At the DFT-PBE level, Cu3Au-type Ni<sub>3</sub>Pt shows a DOS within ~0.2 eV of E<sub>F</sub> of 1.634 states/eV per atom, a mean Fermi speed of 2.509 10⁵ m/s, a spin polarization ratio near the Fermi energy of -67.34 %, a highest spin moment of any atom of 0.719 μ_B, a direction-averaged Drude plasma frequency of 6.406 eV and a direction-averaged ρλ of 4.990 10⁻¹⁶ Ω m².
According to SevenNet-l3i5 (machine-learned potential), ordered Ge<sub>0.25</sub>Si<sub>0.75</sub>O<sub>2</sub> (No. 12) (under biaxial strain of -1.5% in the (100) plane) has a cell volume per atom of 8.3 Å³ per atom.
At the DFT-r2SCAN level, Mo<sub>2</sub>Ni (No. 225) shows a cell volume per atom of 15.6 Å³ per atom.
At the SCAN level, ordered MnGa<sub>0.5</sub>Al<sub>0.5</sub>Sn (No. 99) shows a magnetization M of 1.10 μB/atom.
According to DFT-PBEsol, CrMgO<sub>3</sub> (No. 221) has a DOS within ~0.2 eV of E<sub>F</sub> of 0.707 states/eV per atom, a spin polarization ratio near the Fermi energy of 68.64 % and a highest spin moment of any atom of 1.289 μ_B.
At the GFN1-xTB (tight binding) level, Sn<sub>5</sub>Si<sub>7</sub> (No. 156) (under biaxial strain of -1.6% in the (10-10) plane) shows an energy difference ΔE with respect to the unstrained lattice of 4.655 meV/atom and an average in-plane stress (tensile positive) of -1.672 GPa.
At the DFT-PBE level, ordered Mg<sub>0.5</sub>Cd<sub>0.25</sub>Zn<sub>0.25</sub>S (No. 121) shows a θ<sub>D</sub>^el of 305.1 K.
At the WC level, FeCoB2 (I-4m2) (-2.25% biaxial strain in the (001) plane) shows a magnetization M of 0.37 μB/atom.
At the DFT-PBEsol level, AuInSn (F-43m) shows a DOS within ~0.2 eV of E<sub>F</sub> of 0.338 states/eV per atom, a mean Fermi speed of 10.86 10⁵ m/s, a G<sub>H</sub> of 16.92 GPa, a Hill Young's modulus E<sub>H</sub> of 47.20 GPa, an elastic stiffness coefficient c<sub>11</sub> of 99.57 GPa and an elastic stiffness coefficient c<sub>12</sub> of 62.75 GPa.
At the MACE-MPA-0 (machine-learned potential) level, AgCuSn2 (P3m1) shows a lowest q = 0 optical phonon frequency ν<sub>opt</sub> (minus sign if imaginary) of 33.23 1/cm.
At the MACE-MPA-0 (machine-learned potential) level, ZrZn2Al (P4/mmm) (on the lattice of ZrZn2Ga) shows a K<sub>0</sub> of 117 GPa.
At the DFT (LDA) level, InAlSe3 (R-3c) shows a cell volume per atom of 22.3 Å³ per atom.
According to optB88-vdW, BN (P63/mmc) (remark: doubtful) has a harmonic mean of the directional hole effective masses of 1.173 m₀.
According to DFT-PBEsol, TiO<sub>2</sub> (No. 122) (in the SnO<sub>2</sub> lattice) (remark: doubtful) has an optical anisotropy Δn (n<sub>e</sub> − n<sub>o</sub>) of -0.047. As measured, unstrained TiO2 (rutile, P42/mnm) has a size of the birefringence of 0.287 (mean value).
At the PBE+D3(BJ) level, ordered W<sub>0.25</sub>Mo<sub>0.75</sub>S<sub>2</sub> (No. 25) (remark: doubtful) shows a m<sub>e</sub>* of 0.69 m₀.
According to DFT-r2SCAN, ordered Hf<sub>0.25</sub>Zr<sub>0.75</sub>C (No. 221) (under biaxial strain of +2.4% in the (110) plane) has a cell volume per atom of 13.4 Å³ per atom.
At the DFT-PBE level, Ga<sub>2</sub>InScO<sub>6</sub> (No. 146) (under biaxial strain of +1.5% in the (0001) plane) shows a strain perpendicular to the (0001) plane of -1.198 %.
According to EAM (force field), FeNi<sub>3</sub> (No. 166) has a cell volume per atom of 10.7 Å³ per atom. Experiment gives FeNi3 (Pm-3m) a volume of 11.14 Å³/atom (diffraction).
At the MACE-MPA-0 (machine-learned potential) level, ordered Pd<sub>2</sub>Si<sub>0.5</sub>Ge<sub>0.5</sub> (No. 187) (remark: without LO-TO splitting) shows a highest phonon wavenumber at q = 0 (without LO–TO splitting) of 265 1/cm.
At the DFT-PBEsol level, B2 RhMn shows a magnetization M of 2.01 μB/atom.
According to DFT-PBE, Tl<sub>2</sub>V<sub>3</sub>Y<sub>3</sub>C<sub>2</sub> (No. 115) (remark: doubtful) has a crystal density of 7.504 g/cm³, an average distance from each atom to its closest neighbor of 2.393 Å, a unit-cell edge length a of 4.606 Å, a c-axis lattice parameter of 8.891 Å and a mean distance between the yttrium site and the 2 closest atoms of 2.351 Å.
According to DFT-PBEsol, Cu2SSe (P3m1) has a formation enthalpy of -0.18 eV/atom.
At the DFT-PBEsol level, TiTaCN (R3m) shows a cell volume per atom of 10.2 Å³ per atom.
At the DFT-PBE level, spinel CdGa2O4 (Fd-3m) (remark: without LO-TO splitting) shows a highest phonon wavenumber at q = 0 (without LO–TO splitting) of 669 1/cm.